Within r2SCAN+U, monoclinic Al₁₆Ni₇MgO₃₂ [Cm] is found to have a B0 of 207 GPa.

Within DFT (r2SCAN), alpha′-gallium(III) sulfide [Cc] is found to have a B0 of 38 GPa. Measurements on Ga2S3 (Cc) find a bulk modulus of 49 GPa (powder, high-pressure X-ray diffraction data of Lai et al.).

Within r2SCAN+rVV10, SeF4 [P212121] is found to have a B0 of 13 GPa.

Within DFT (r2SCAN), Sr2Mg(PO4)2 [P21/c] is found to have a B0 of 79 GPa.

Within DFT (r2SCAN), orthorhombic MnCeSi₂ [Cmcm] is found to have a B0 of 85 GPa.

Within DFT (r2SCAN), tetragonal Pt₂PdNdB [P4mm] is found to have a B0 of 175 GPa.

cubic Bi₂K [Fd3̄m] was studied in r2SCAN+rVV10, where its B0 equals 34 GPa.

eta′-Sn₅Cu₆ was studied in DFT (LDA), where its B0 equals 107 GPa. When Sn5Cu6 (C2/c) is measured, the bulk modulus is 84.4 GPa (ultrasonic pulse-echo).

Hf2TiN2 [Immm] was studied in DFT (r2SCAN), where its B0 equals 209 GPa.

Within DFT (r2SCAN), cubic TiZr₃ [Pm3̄m] is found to have a B0 of 86 GPa.

Within DFT (r2SCAN), TiTaNi6 [P-6m2] is found to have a B0 of 230 GPa.

orthorhombic WRa₂O₅ [Pnma] was studied in r2SCAN+rVV10, where its B0 equals 91 GPa.

Within r2SCAN+rVV10, Gd3As2Te [P-3m1] is found to have a B0 of 75 GPa.

Within DFT (r2SCAN), full-Heusler BiAuSr₂ is found to have a B0 of 38 GPa.

perovskite-type Rh₃DyB was studied in DFT (PBEsol), where its B0 equals 205 GPa.

Within DFT (r2SCAN), monoclinic Co₂La₂Ge₂C [C2/m] is found to have a B0 of 90 GPa.